Simulation summary

In5 N3 P2 (R3m) by MACE-MPA-0 (machine-learned potential) -> Hill shear modulus 34.57 GPa, Hill Young's modulus E_H 91.08 GPa, elastic constant C11 134.6 GPa, elastic constant C12 52.72 GPa, elastic constant C13 53.22 GPa, elastic constant C33 163.8 GPa
Ga2 In2 S1 Se5 (Cm) by MS1 (remark: doubtful) -> electron effective mass m* 0.30 m_0
Hf1 Si4 Ti1 Zr4 (P4/m), (001)-plane biaxial strain: -1% by HSE06 hybrid DFT -> DOS near E_F (about ±0.2 eV) 0.614 states/eV per atom, E_strained − E_unstrained 3.616 meV/atom, average in-plane normal stress (+ tensile, − compressive) -3.068 GPa
Al1 La4 Sb1 Se2 (P2/m) by r2SCAN meta-GGA -> E_form -1.5 eV/atom
Hf4 O4 Ti3 Zr1 (Cm) by r2SCAN meta-GGA -> mean atomic volume 14 Å^3/atom
Ni3 S4 Sn1 (P4̄3m) by GAM -> lowest optical phonon frequency at Γ (imaginary shown as negative) 82.35 cm⁻¹
CuInSiTe4 (I-4) by HSE06 hybrid DFT -> E_form -0.3 eV/atom
Cu3 O4 Sn1 (Pmm2) by HSE06 hybrid DFT -> net spin moment 0.1 μB/atom
S7 Sn4 Te1 (P3m1), (0001)-plane biaxial strain: +3% by r2SCAN+D3(BJ) -> lowest optical phonon frequency at Γ (imaginary shown as negative) 68.47 cm⁻¹
Mo2C (Pbcn), +1.5% biaxial strain in the (100) plane by HISS -> DOS near E_F (about ±0.4 eV) 0.388 states/eV per atom, E_strained − E_unstrained 8.949 meV/atom, average in-plane normal stress (+ tensile, − compressive) 7.999 GPa
Cu1 Na2 S4 Sb1 (I4̄2m) by r2SCAN meta-GGA -> E_form -0.7 eV/atom
LaLuGeN2O2 (P3m1) by rSCAN (remark: doubtful: it includes the strain energy of another functional's geometry) -> E_form -1.9 eV/atom
TaNi7 (Fm-3m) by DFT (PBEsol) -> DOS near E_F (about ±0.2 eV) 1.330 states/eV per atom
Cr1 Ge4 Ti3 (R3̄m) by r2SCAN meta-GGA (remark: doubtful: it includes the strain energy of another functional's geometry) -> E_form -0.3 eV/atom
Ca2 Hf1 Ir4 Nb3 (C222), at 6 GPa by DFT (PBEsol) -> mean atomic volume 20 Å^3/atom
zinc monoxide (ZnO) (R3m) by r2SCAN meta-GGA -> ρ 5.685 g cm⁻³, mean nearest-neighbour (NN) spacing 1.976 angstrom, length of lattice vector a 3.236 angstrom, unit-cell parameter c 23.59 angstrom, ⟨d_NN⟩ (Zn site, 4-fold coordination) 1.976 angstrom [experiment: ZnO (P63mc): density = 5.66 g/cm³ (300 K)]
Au1 Bi2 Cu1 Sr4 (P4/mmm) by HSE06 hybrid DFT -> E_form -0.7 eV/atom
AuCu3-type GdSn₃ by HSE12s (remark: not the ground state) -> mean atomic volume 26 Å^3/atom [experiment: volume = 25.46 Å³/atom (diffraction)]
Be1 S3 Te1 Zn3 (Ima2) by LDA+U -> harmonic average of the effective mass of holes over crystal directions 0.323 m_0, E − E(R3m ordering) 8.670 meV/atom
As2 Se6 Sn3 (P3̄1m) by DFT (PBEsol) -> E_form -0.2 eV/atom
Co3 Si1 U2 (P6₃/mmc), (0001)-plane biaxial strain: +3.6% by r2SCAN meta-GGA (remark: doubtful) -> mean atomic volume 15 Å^3/atom
gamma′-NbCo₃, -0.8% [001] uniaxial strain by r2SCAN meta-GGA -> ρ 9.620 g cm⁻³, mean nearest-neighbour (NN) spacing 2.539 angstrom, shortest Nb–neighbor distance in the first coordination shell 2.539 angstrom, longest Nb bond length in the first coordination shell 2.553 angstrom, strain averaged over the two transverse directions 0.262 %
Hf1 Ni4 Pt1 (F4̄3m), [001]–[110] shear strain: +3.38% by vdW-DF2 -> DOS near E_F (about ±0.2 eV) 0.976 states/eV per atom
Ca1 La3 Pt2 Si2 (P1̄) by vdW-DF3-opt1 -> computed VBM–CBM gap 0.0 eV